Calculated properties

With PBEsol, we obtain for cubic iron germanide a V/N of 12.1 Å^3/atom. Measurements on it find a volume of 12.89 Å³/atom (diffraction).
With r2SCAN+rVV10, we obtain for BiSc₆Te₅ (space group C2/m) a V/N of 25.5 Å^3/atom.